Crystal & Symmetry & System & Method & Lowest zone-center optical phonon frequency (negative if imaginary) [1/cm] & Average high-frequency dielectric constant & Mean long-wavelength refractive index & experimental value \\
\hline
tetragonal Pb$_{2}$ZrTiO$_{6}$ & P4mm & -3% isotropic strain within the (100) plane & DFT-PBEsol & -31.38 & 6.820 & 2.611 & PbZr0.5Ti0.5O3 (alloy, P4mm): refractive index = 2.54 (film, ellipsometry at 633 nm); PbZr0.5Ti0.5O3 (perovskite, P4mm): electronic permittivity = 5.64 (film, spectroscopic ellipsometry) \\